Simulation summary

[DFT (PBE)] Zn4S3O in No. 215: lattice constant a = 5.241 Å
[DFT-LDA] triclinic ruthenium tetraphosphide: lattice constant a = 4.674 Å, lattice constant b = 7.093 Å, lattice constant c = 7.470 Å [lab value: a = 4.713 Å (diffraction, on the paper's own axes)]